DFT results

1. WC-type NbN, P = 4 GPa: PBEsol (remark: without LO-TO splitting) highest-frequency Γ mode without LO–TO splitting 562 1/cm
2. Ga₄Sb₃Bi (space group Amm2): PBE enthalpy of formation -0.13 eV per atom
3. MoN (space group P6₃/mmc), uniaxial strain ε = +1.6% along [0001]: PBEsol cell volume per atom 9.9 A^3/atom; vs lab value: unstrained MoN (P63mc): volume 10.01 Å³/atom (diffraction)
4. GaNi₂Mg₃ (space group Fd-3m): PBE a 11.49 Å; vs lab value: a = 11.489 Å (293 K, diffraction)
5. antifluorite SnMg₂, +1.5% shear deformation between [001] and [110]: optB88-vdW lowest ω_opt(Γ) (< 0 if imaginary) 179.2 1/cm
6. BiLiO₂ (space group P4mm), under biaxial strain of +4.5% in the (100) plane: MACE-MPA-0+D3(BJ) (machine-learned potential) cell volume per atom 14.7 A^3/atom; vs lab value: unstrained BiLiO2 (Ibam): volume 14.51 Å³/atom (diffraction)
7. Ti₃CN₂ (space group C2/m), under biaxial strain of -3% in the (001) plane: LDA (VWN) near-Fermi-level density of states (DOS, window half-width ≈ 0.4 eV) 0.331 states/eV per atom
8. B-Nb₂O₅ (space group C2/c): mBJ me* 1.36 m0; vs lab value: Nb2O5 (phase not stated): electron mass 3 m_e (density-of-states)
9. Fe₄SrSb₁₂ (space group Im-3): PBE largest on-site spin moment 0.594 μB
10. B-type La₂O₃: HSE06@PBE calculated lowest direct bandgap 5.613 eV; vs lab value: La2O3 (C-form, Ia-3): optical gap 5.6 eV (film, onset of strong absorption, UV absorption edge)
11. NiPdPtFe (space group Pmmm), uniaxial strain ε = -2% along [001]: PBE distance from palladium to the furthest atom in its first coordination sphere 2.709 Å, average transverse strain 0.752 %
12. Co₈NbTa₂Ti (space group R3m), uniaxial strain ε = -1.6% along [0001]: MACE-MPA-0 (machine-learned potential) cell volume per atom 12.6 A^3/atom
13. FeRe₃Si₄ (space group R3): PET-OMat-S (machine-learned potential) G_VRH 95.23 GPa, polycrystalline Young's modulus (Hill) 250.5 GPa, elastic tensor component C11 376.4 GPa, elastic tensor component C12 177.4 GPa, elastic tensor component C13 141.7 GPa, elastic tensor component C33 360.1 GPa
14. GeO₂ (space group I4₁/amd): PBE cell volume per atom 10.7 A^3/atom; vs lab value: GeO2 (P42/mnm): volume 9.23 Å³/atom (diffraction)
15. Al2Cu (space group P4/mmm): PBEsol near-Fermi-level density of states (DOS, window half-width ≈ 0.2 eV) 0.288 states/eV per atom, Fermi velocity averaged over the Fermi surface 10.84 10⁵ m/s, energy relative to the C2/m phase 40.05 meV atom⁻¹
16. ordered Ta₀.₇₅Nb₀.₂₅N (space group Pmm2): PET-OMat-S (machine-learned potential) cell volume per atom 10.8 A^3/atom